{"formula": "La-123 (La-123)", "xc": "optB88-vdW", "remark": "doubtful", "electronic DOS in a window of about ±0.4 eV centered on the Fermi energy [states/eV per atom]": 0.387}
{"formula": "Sc2AlBN4", "sg": "Pm", "xc": "DFT-PBE", "remark": "doubtful: it includes the strain energy of another functional's geometry", "formation energy per atom [eV/atom]": -1.1}
{"formula": "HfZrV2S8", "sg": "P2/m", "case": "spins ferromagnetic", "xc": "r2SCAN+rVV10", "remark": "doubtful: it includes the strain energy of another functional's geometry", "formation energy per atom [eV/atom]": -1.4}
{"formula": "chalcopyrite copper indium sulfide", "case": "[110] axis strained uniaxially by +1.5%", "xc": "DFT-PBEsol", "mean atomic volume [Å³ per atom]": 21, "experimental value": "unstrained CuInS2 (I-42d): volume = 21.22 Å³/atom (diffraction)"}